## Ag3In3Au2 (space group Pmm2), at 4 GPa
DFT-PBE results
average DOS within approximately ±0.2 eV of the Fermi level: 0.291 states/eV per atom

## TaNbAsP (space group Imm2, #44), -3.6% (010) biaxial strain
DFT (r2SCAN) results
lattice constant a: 3.255 Å
b: 3.519 Å
unit cell dimension c: 11.19 Å
D_calc: 9.843 g/cm³
average distance from each atom to its closest neighbor: 2.520 Å
shortest Ta nearest-neighbour distance: 2.476 Å

## cubic perovskite BaTiO3, -3.6% axial strain along [110] at fixed cross-section
TPSS results
remark: doubtful
directional harmonic mean hole mass ⟨1/mh*⟩⁻¹: 0.573 m0

## Li3AuF4 (space group I4/mmm, #139)
PET-MAD-S 1.6 (machine-learned potential) results
average volume per atom: 11 Å³/atom

## GaSb4As5 (space group Cm, #8)
PET-OMAD-S (machine-learned potential) results
minimum optical phonon frequency ω_min at the Γ point (imaginary modes negative): 27.35 cm-1

## MgCuPBr (space group Pmm2, #25)
DFT (r2SCAN) results
calculated band-gap energy: 0.0 eV

## ordered CuCl0.2Br0.8 (space group I4/mmm, #139)
PBEsol+D3 results
polycrystalline shear modulus in the Voigt-Reuss-Hill approximation: 21.07 GPa
Hill Young's modulus EH: 57.81 GPa
elastic stiffness constant C11: 100.3 GPa
elastic stiffness constant C12: 72.00 GPa
elastic stiffness constant C13: 52.09 GPa

## ordered CdSe0.5Te0.5 (space group R-3m, #166)
DFT-PBE results
average volume per atom: 26 Å³/atom

## Cr3Si-type Mo3Si
DFT (r2SCAN) results
D_calc: 9.001 g/cm³
average distance from each atom to its closest neighbor: 2.515 Å
lattice constant a: 4.885 Å
⟨d⟩ from the Mo site to its 14 NNs: 2.839 Å
expt.: density 8.97 g/cm³ (A15, X-ray), a = 4.89 Å (cubic)

## CrMoCN (space group P3m1, #156)
DFT-PBEsol results
total magnetic moment per atom: 0.2 μ_B/atom

## TaSnS4 (space group Cmmm, #65)
DFT-PBEsol results
heat of formation: -0.6 eV atom⁻¹

## HfNbO4 (space group P-4m2, #115), lattice parameters set to HfTiO4 values
LAK results
average DOS within approximately ±0.2 eV of the Fermi level: 0.703 states/eV per atom

## D019 YAl3 (space group P63/mmc, #194), -1.2% (0001) biaxial strain
DFT (r2SCAN) results
minimum optical phonon frequency ω_min at the Γ point (imaginary modes negative): 136.3 cm-1

## TaVO4 (space group Cmmm, #65), at a pressure of 5 GPa
DFT (r2SCAN) results
total magnetic moment per atom: 0.3 μ_B/atom

## fluorite-type CoSi2
PET-OMat-S (machine-learned potential) results
average volume per atom: 13 Å³/atom
expt.: volume 12.87 Å³/atom (diffraction)

## MnFe2CoB2 (space group Cm, #8)
DFT-PBE results
lattice constant a: 7.064 Å
b: 4.179 Å
unit cell dimension c: 5.038 Å
D_calc: 7.736 g/cm³
average distance from each atom to its closest neighbor: 2.130 Å
β (conventional cell): 134.5 deg

## LuYIn2O6 (space group Imm2, #44)
r2SCAN+D3(BJ) results
heat of formation: -2.8 eV atom⁻¹

## SnPbGe2 (space group P-4m2, #115)
DFT-PBE results
elastic stiffness constant C44: 28.77 GPa
Poisson's ratio from the Hill-averaged bulk and shear moduli: 0.268
polycrystalline longitudinal sound velocity: 3.343 km s⁻¹
polycrystalline transverse sound velocity: 1.882 km s⁻¹
Debye temperature derived from elastic moduli: 196.9 K

## ordered Hg0.5Zn0.5S (space group P3m1, #156)
DFT (LDA) results
calculated minimum direct band gap: 0.308 eV

## ScCd4 (space group I4/m, #87), -1% uniaxial deformation along [001]
AM05 results
remark: doubtful: it includes the strain energy of another functional's geometry
energy relative to the unstrained structure: 0.885 meV/atom

## SrCaCd4Bi4 (space group P2/m)
DFT-PBEsol results
remark: doubtful: the average over energy may be far from the value at the Fermi level itself, and can even change the other way
average DOS within approximately ±0.2 eV of the Fermi level: 0.047 states/eV per atom

## Zr2MoRh3 (space group R-3m, #166), +1.5% (0001) biaxial strain
PET-OMat-S (machine-learned potential) results
energy relative to the unstrained structure: 6.944 meV/atom
mean in-plane stress σ∥ (positive = tensile): 4.273 GPa

## ordered Ge0.5Si0.5O2 (space group I41/amd, #141)
DFT-PBEsol results
directional harmonic mean hole mass ⟨1/mh*⟩⁻¹: 1.472 m0

## BaNi2As2 (space group C2/m, #12)
RPBE results
average DOS within approximately ±0.2 eV of the Fermi level: 0.804 states/eV per atom